{"compound": "Ba4CaNb2O12Ti", "space_group": "No. 186", "method": "DFT-HSE06", "calculated band gap E_g [eV]": 4.13}
{"compound": "BeTi(BO3)2", "space_group": "R-3", "method": "DFT-r2SCAN", "E_form [eV atom⁻¹]": -2.69}
{"compound": "S10Se5Si4Sn8Te", "space_group": "No. 1", "method": "r2SCAN+rVV10", "calculated lowest direct bandgap [eV]": 1.66}
{"compound": "Ti5Sb3 (titanium antimonide)", "space_group": "No. 193", "method": "DFT-r2SCAN", "net magnetization [Bohr magnetons per atom]": 0.21}
{"compound": "Rb7Th2Se8", "space_group": "P-1", "method": "the Bethe-Salpeter equation (on r2SCAN's bands)", "lowest singlet exciton binding energy from the Bethe–Salpeter equation [eV]": 1.294, "energy of the first non-dark singlet exciton relative to the lowest singlet [meV]": 763, "singlet–triplet exchange splitting of the lowest exciton [meV]": 561.3}
{"compound": "LaY2Ta3O12", "space_group": "C2/c", "method": "DFT-HSE06", "calculated SOC-corrected band gap [eV]": 5.72}
{"compound": "TbScSe2 (terbium scandium selenide)", "space_group": "No. 227", "method": "DFT-r2SCAN", "remark": "4f moments left out", "net magnetization [Bohr magnetons per atom]": 0.00}
{"compound": "B11BeC3", "space_group": "No. 8", "method": "DFT-r2SCAN", "net magnetization [Bohr magnetons per atom]": 0.00}
{"compound": "CuNa2SbSe4", "space_group": "No. 121", "method": "DFT-HSE06", "calculated band gap E_g [eV]": 1.30}
{"compound": "FeMo3S4 (iron molybdenum sulfide)", "space_group": "No. 2", "method": "DFT-r2SCAN", "maximum atomic magnetic moment μ_max [μ_B]": 3.28, "magnetization [T]": 0.00, "energy of the lowest non-ferromagnetic order relative to the ferromagnetic state [meV per magnetic atom]": -24}
{"compound": "nantokite (copper monochloride)", "system": "(210) surface", "method": "r2SCAN+rVV10", "remark": "perhaps lowered by a distortion", "surface energy per unit area [J/m2]": 0.26}
{"compound": "MgCdI4", "space_group": "I-4", "system": "temperature: 300", "method": "PET-OMat, anharmonic (SCPH), static frequency at 300 K, on a structure that the potential relaxed and DFT didn't", "static frequency of the lowest-lying zone-centre optic mode at 300 K by SCPH with a machine-learning interatomic potential [cm⁻¹]": 25}
{"compound": "HgZn3BeSe5 (mercury zinc beryllium selenide)", "space_group": "No. 1", "system": "(2-12) surface", "method": "r2SCAN+rVV10", "surface energy per unit area [J/m2]": 0.52}
{"compound": "potassium iron disulfide", "space_group": "No. 12", "method": "DFT-r2SCAN", "theoretical density [g/cc]": 2.57, "ΔE vs. competing phases [meV per atom]": 11, "crystal binding energy relative to isolated atoms [eV atom⁻¹]": 3.89, "measured": "KFeS2 (C2/c): density 2.663 g/cm³ (pore-free reference density)"}
{"compound": "PtAuTe4 (platinum gold telluride)", "space_group": "No. 164", "system": "wavelength: 633, thickness: 10", "method": "r2SCAN+D4, for the best-conducting or the mean polarisation", "remark": "above a zero of ε1 at 6.00 eV that is too damped to count", "lowest plasmon energy ħω_p (highest-conductivity or averaged polarization) [eV]": 18.24}
{"compound": "tetradymite-type Sb2SeTe2", "method": "r2SCAN+rVV10", "net magnetization [Bohr magnetons per atom]": 0.00}
{"compound": "Ga2Mg2Sb2SeTe", "space_group": "No. 6", "method": "r2SCAN+rVV10", "shear modulus G [GPa]": 22, "Young's modulus (Y) [GPa]": 57}
{"compound": "indium sulphide", "space_group": "No. 8", "method": "DFT-r2SCAN", "average volume per atom [A^3/atom]": 23.9, "measured": "In2S3 (R-3c): volume 21.83 Å³/atom (diffraction)"}
{"compound": "molybdenum(IV) telluride", "space_group": "No. 12", "method": "r2SCAN+D4", "theoretical density [g/cc]": 7.35, "ΔE vs. competing phases [meV per atom]": 17, "total DOS at the Fermi energy [per eV per atom]": 0.22, "measured": "MoTe2 (P63/mmc): density 7.7 g/cm³"}
{"compound": "ClCs2NO3", "space_group": "No. 62", "system": "(221) surface", "method": "r2SCAN+rVV10", "remark": "perhaps lowered by a distortion", "surface energy per unit area [J/m2]": 0.25}
{"compound": "intermetallic AgCd3", "space_group": "No. 194", "system": "(10-10) surface", "method": "DFT-r2SCAN", "surface energy per unit area [J/m2]": 0.61}
{"compound": "NiCuAl3Ge (nickel copper aluminum germanide)", "space_group": "No. 160", "system": "(01-15) surface, no spin", "method": "DFT-r2SCAN", "surface energy per unit area [J/m2]": 1.41}
{"compound": "Bi2O7Se2", "space_group": "No. 138", "method": "r2SCAN+rVV10", "theoretical density [g/cc]": 7.30, "ΔE vs. competing phases [meV per atom]": 25, "crystal binding energy relative to isolated atoms [eV atom⁻¹]": 3.90}
{"compound": "Cu2Pt3O8 (copper platinum oxide)", "space_group": "No. 12", "method": "r2SCAN+U", "E_form [eV atom⁻¹]": -0.67}
{"compound": "Si2C5", "space_group": "Pna21", "method": "DFT-HSE06", "calculated band gap E_g [eV]": 0.83}
{"compound": "AsCd8I4P2Sb", "space_group": "No. 5", "method": "r2SCAN+rVV10", "E_form [eV atom⁻¹]": -0.30}
{"compound": "Pd5B (palladium boride)", "space_group": "No. 14", "method": "DFT-r2SCAN", "E_form [eV atom⁻¹]": -0.23}
{"compound": "Al2BCY6", "space_group": "No. 225", "system": "(331) surface", "method": "DFT-r2SCAN", "WF [eV]": 2.95}
{"compound": "Tm3S4 (thulium sulfide)", "space_group": "No. 139", "method": "r2SCAN+rVV10", "E_form [eV atom⁻¹]": -2.37}
{"compound": "AgMg2PdSbSn", "space_group": "No. 25", "method": "r2SCAN+rVV10, for the best-conducting or the mean polarisation", "lowest plasmon energy ħω_p (highest-conductivity or averaged polarization) [eV]": 2.11}
{"compound": "BaLaP3S12SiSn2", "space_group": "No. 1", "method": "SCAN", "average volume per atom [A^3/atom]": 24.3}
{"compound": "NdSbSe", "space_group": "No. 62", "method": "r2SCAN+rVV10", "average volume per atom [A^3/atom]": 27.4}